MgHgBi (#216)
functional: PBEsol+SOC
remark: without LO-TO splitting
highest phonon wavenumber at q = 0 (without LO–TO splitting): 132 cm-1

AsSbI6 (R3)
functional: PET-MAD-S 1.6+D3(BJ) (machine-learned potential)
remark: without LO-TO splitting
highest phonon wavenumber at q = 0 (without LO–TO splitting): 185 cm-1

RuRhAgAl (#216)
functional: PBE
remark: without LO-TO splitting
highest phonon wavenumber at q = 0 (without LO–TO splitting): 255 cm-1

Zn2HgS2Se (#156)
functional: MACE-MPA-0 (machine-learned potential)
remark: without LO-TO splitting
highest phonon wavenumber at q = 0 (without LO–TO splitting): 296 cm-1

Fe2Co2PdNi (#8)
functional: PET-OMat-S (machine-learned potential)
remark: without LO-TO splitting
highest phonon wavenumber at q = 0 (without LO–TO splitting): 264 cm-1

CsCu3S2 (#164), -1.5% uniaxial strain along [1-100]
functional: PBE
remark: without LO-TO splitting
highest phonon wavenumber at q = 0 (without LO–TO splitting): 415 cm-1

ordered Si0.5Sn0.5 (#51), -0.75% biaxial strain in the (001) plane
functional: GFN1-xTB (tight binding)
remark: without LO-TO splitting
highest phonon wavenumber at q = 0 (without LO–TO splitting): 467 cm-1

Sc2TiAlO6 (#123)
functional: MACE-MPA-0 (machine-learned potential)
remark: without LO-TO splitting
highest phonon wavenumber at q = 0 (without LO–TO splitting): 734 cm-1

CuAl3 (#12)
functional: MACE-MPA-0 (machine-learned potential)
remark: without LO-TO splitting
highest phonon wavenumber at q = 0 (without LO–TO splitting): 308 cm-1

tetragonal LaC2 (I4/mmm)
functional: PBEsol
remark: without LO-TO splitting
highest phonon wavenumber at q = 0 (without LO–TO splitting): 1650 cm-1

Sc2AlN3 (#164), +3% uniaxial strain along [1-100]
functional: MACE-MPA-0 (machine-learned potential)
remark: without LO-TO splitting
highest phonon wavenumber at q = 0 (without LO–TO splitting): 672 cm-1

ordered Ge0.75Si0.25 (#12), -3% biaxial strain in the (001) plane, other dimensions held
functional: PBEsol
remark: without LO-TO splitting
highest phonon wavenumber at q = 0 (without LO–TO splitting): 499 cm-1

B2 CoAl (Pm-3m), at 20 GPa
functional: revPBE
remark: without LO-TO splitting
highest phonon wavenumber at q = 0 (without LO–TO splitting): 394 cm-1

TiNbGe2Si2 (C2)
functional: SevenNet-l3i5 (machine-learned potential)
remark: without LO-TO splitting
highest phonon wavenumber at q = 0 (without LO–TO splitting): 402 cm-1

Bi2O2Se (I4/mmm), +2.4% biaxial strain in the (110) plane
functional: PET-OMAD-S (machine-learned potential)
remark: without LO-TO splitting
highest phonon wavenumber at q = 0 (without LO–TO splitting): 427 cm-1

Al2NP (#187)
functional: PBE+D3(BJ)
remark: without LO-TO splitting
highest phonon wavenumber at q = 0 (without LO–TO splitting): 742 cm-1

MoNbN2 (R-3m)
functional: PET-OMAD-S (machine-learned potential)
remark: doubtful: it relaxed to a cell whose proportions differ from the given one's by over 8%; without LO-TO splitting
highest phonon wavenumber at q = 0 (without LO–TO splitting): 552 cm-1

ordered Sc0.25Al0.75N (#221), at 12 GPa
functional: r2SCAN
remark: without LO-TO splitting
highest phonon wavenumber at q = 0 (without LO–TO splitting): 770 cm-1

ordered Si0.5Ge0.25Sn0.25 (#115)
functional: r2SCAN
remark: without LO-TO splitting
highest phonon wavenumber at q = 0 (without LO–TO splitting): 382 cm-1

InAlO3 (#146)
functional: SevenNet-l3i5 (machine-learned potential)
remark: without LO-TO splitting
highest phonon wavenumber at q = 0 (without LO–TO splitting): 676 cm-1

wurtzite ZnO (P63mc), +2% uniaxial strain along [11-20]
functional: PBE
remark: without LO-TO splitting
highest phonon wavenumber at q = 0 (without LO–TO splitting): 506 cm-1
experiment: unstrained ZnO (P63mc): highest zone-centre phonon 551.7 cm⁻¹ (single crystal, 10 K, inelastic neutron scattering)

HfTa5C6 (#164)
functional: PET-OMat-S (machine-learned potential)
remark: without LO-TO splitting
highest phonon wavenumber at q = 0 (without LO–TO splitting): 675 cm-1

ordered InP0.5Sb0.5 (#166)
functional: LDA
remark: without LO-TO splitting
highest phonon wavenumber at q = 0 (without LO–TO splitting): 188 cm-1

AlI3, two-dimensional crystal
functional: PBEsol
remark: without LO-TO splitting
highest phonon wavenumber at q = 0 (without LO–TO splitting): 348 cm-1

GaSe, two-dimensional crystal, -1.5% uniaxial strain in its plane, at right angles to a shortest lattice vector
functional: MACE-MPA-0 (machine-learned potential)
remark: without LO-TO splitting
highest phonon wavenumber at q = 0 (without LO–TO splitting): 283 cm-1

Ge (#194)
functional: WC
remark: without LO-TO splitting
highest phonon wavenumber at q = 0 (without LO–TO splitting): 134 cm-1
experiment: highest zone-centre phonon 299 cm⁻¹ (4-layer polytype, powder, Raman)

In2GaSb2As (Imm2)
functional: PET-OMAD-S (machine-learned potential)
remark: without LO-TO splitting
highest phonon wavenumber at q = 0 (without LO–TO splitting): 213 cm-1

rocksalt BaO, at 4 GPa
functional: revTPSS
remark: without LO-TO splitting
highest phonon wavenumber at q = 0 (without LO–TO splitting): 134 cm-1
experiment: BaO (Fm-3m) at ambient pressure: highest zone-centre phonon 146 cm⁻¹ (infrared TO mode)

CoCu2Al2 (#160)
functional: EAM (force field)
remark: without LO-TO splitting
highest phonon wavenumber at q = 0 (without LO–TO splitting): 298 cm-1

GaP
functional: PBE
remark: without LO-TO splitting
highest phonon wavenumber at q = 0 (without LO–TO splitting): 345 cm-1
experiment: highest zone-centre phonon 367.3 cm⁻¹ (zinc blende, 300 K, Raman scattering)

InS (#160)
functional: PBE+D3(BJ)
remark: without LO-TO splitting
highest phonon wavenumber at q = 0 (without LO–TO splitting): 288 cm-1
experiment: InS (Pnnm): highest zone-centre phonon 317.6 cm⁻¹ (single crystal, 300 K, Raman scattering)

HfZrNb2Si4 (Pmm2)
functional: MACE-MPA-0 (machine-learned potential)
remark: without LO-TO splitting
highest phonon wavenumber at q = 0 (without LO–TO splitting): 367 cm-1